DFT results

When orthorhombic ZrNb2 (Cmcm) is calculated with DFT-r2SCAN, the density is 7.803 g/cm³, the mean distance to the nearest neighbour is 2.744 Å, the lattice constant a is 3.406 Å, the lattice constant b is 13.84 Å, the lattice constant c is 5.002 Å and the mean distance from the Zr site to its 14 nearest neighbours is 3.169 Å.
When Ba2SrIn2As2P2 (Cm) is calculated with DFT-r2SCAN, the hole mass (harmonic mean over directions) is 0.689 m_e, the highest zone-centre vibration of the computed cell is 298.4 cm⁻¹ and the energy of mixing from Ba2SrIn2As4 and Ba2SrIn2P4 in the C2/m structure is 3.450 meV/atom.
We ran DFT-HSE06 on orthorhombic ZrSi2 (Cmcm) (at a pressure of 6 GPa) (remark: without LO-TO splitting) and found that its highest zone-center phonon is 473 cm-1.
When trigonal TaRuN2 (P321) is calculated with r²SCAN+SOC, the formation energy is -0.36 eV/atom.
When monoclinic LiN3 (C2/m) is calculated with PET-OMat-S (machine-learned potential), the volume is 11.1 Å³/atom.
In experiments on ZnCO3 (R-3c) at ambient pressure, the volume is 9.39 Å³/atom (diffraction). When smithsonite (ZnCO3) (R-3c) (at a pressure of 4.5 GPa) is calculated with DFT (LDA), the volume is 8.8 Å³/atom.
When PdNiGe (P4/nmm) (+1.5% uniaxial strain along [110]) is calculated with DFT-r2SCAN, the lowest optical phonon at the zone centre (negative if imaginary) is 94.34 cm⁻¹.
We ran PET-OMat-S (machine-learned potential) on Mg2RuGa3 (R-3m) and found that its bulk modulus is 94 GPa.
We ran SevenNet-0 (machine-learned potential) on Ag2ZnPbTe4 (I-4) and found that its shear modulus (Hill average) is 5.06 GPa, its Young's modulus (Hill average) is 14.47 GPa, its elastic constant C11 is 38.13 GPa, its elastic constant C12 is 31.96 GPa, its elastic constant C13 is 31.94 GPa and its elastic constant C33 is 38.61 GPa.
We ran DFT-r2SCAN on SrPt3Ga4 (P4/mmm) and found that its density of states within about 0.2 eV of the Fermi level is 0.414 states/eV per atom.
When AlB2PAs2 (Imm2) (+1% uniaxial strain along [010]) is calculated with DFT-PBEsol, the volume is 15.8 Å³/atom.
We ran DFT-HSE06 on tetragonal TaMnRh2 (P4/mmm) (remark: doubtful: it relaxed to a cell whose proportions differ from the given one's by over 8%) and found that its lowest optical phonon at the zone centre (negative if imaginary) is 93.55 cm⁻¹.
When Ti3Sn (Pm-3n) is calculated with DFT-PBEsol, the volume is 17.3 Å³/atom.
When tetragonal NaErO2 (I41/amd) is calculated with DFT-PBEsol, the formation energy is -2.71 eV/atom.
When GdAlO3 (perovskite, Pnma) is measured, the formation enthalpy is -1785 kJ/mol (298 K). When GdAlO3 (R-3c) is calculated with MACE-MPA-0 (machine-learned potential), the formation energy is -3.42 eV/atom.
When LiZnP (P4/nmm) is calculated with DFT-PBEsol, the electron effective mass is 0.44 m_e.
When BeZnTe2 (P3m1) is calculated with DFT-r2SCAN, the volume is 25.6 Å³/atom.
When monoclinic Ga2TaNbO8 (P2) is calculated with HSEsol+SOC, the volume is 10.3 Å³/atom.
We ran DFT-PBEsol on Au2AsPO8 (C2) (+3.6% uniaxial strain along [010]) (remark: doubtful: two programs disagree under PBEsol) and found that its computed smallest direct gap is 1.901 eV.
We ran DFT-r2SCAN on orthorhombic RbLi2O3 (Imm2) and found that its volume is 14.0 Å³/atom.
When La2O (P4/mmm) is calculated with DFT-PBEsol, the resistivity times mean free path, ρλ (in the basal plane) is 8.426 10⁻¹⁶ Ω m² and the resistivity times mean free path, ρλ (along c) is 8.894 10⁻¹⁶ Ω m².
When monoclinic Ba2N2H (C2/c) ((001) in-plane biaxial strain of -1%) is calculated with SevenNet-0 (machine-learned potential), the lowest optical phonon at the zone centre (negative if imaginary) is 66.36 cm⁻¹.
When Sr3Mg2Cu2As4 (P-3m1) is calculated with DFT-PBEsol, the elastic constant C13 is 28.84 GPa, the elastic constant C33 is 89.85 GPa, the elastic constant C44 is 40.96 GPa, the Poisson's ratio (Hill average) is 0.210, the longitudinal speed of sound in a polycrystal is 4.830 km/s and the transverse speed of sound in a polycrystal is 2.925 km/s.
We ran DFT-PBEsol on monoclinic ordered ZnGa0.5Al0.5 (C2/m) (at a pressure of 8 GPa) (remark: without LO-TO splitting) and found that its highest zone-center phonon is 303 cm-1.
When rhombohedral Rb2AuCl (R-3m) is calculated with DFT-r2SCAN, the volume is 39.0 Å³/atom.
We ran PET-OMat-S (machine-learned potential) on orthorhombic TiRu2RhAl2 (Cmmm) and found that its volume is 13.9 Å³/atom.
When Sc2IrCu (Fm-3m) is calculated with DFT-PBEsol, the volume is 16.3 Å³/atom.
We ran BEEF-vdW on tetragonal SrPtGe3 (I4mm) (+3.6% strain applied along the [001] axis) and found that its lowest optical phonon at the zone centre (negative if imaginary) is 79.35 cm⁻¹.
When SnPb4SeTe4 (C2/m) is calculated with MACE-MPA-0 (machine-learned potential), the volume is 33.8 Å³/atom.
We ran DFT-PBEsol on trigonal Ta2W3Mo4 (P-3m1) and found that its bulk modulus is 279 GPa.
We ran HSE12s on In4SbP3 (Cm) and found that its computed band gap is 0.47 eV.
When hexagonal Nb4ZnGaC2 (P-6m2) is calculated with N12, the formation energy is -0.57 eV/atom.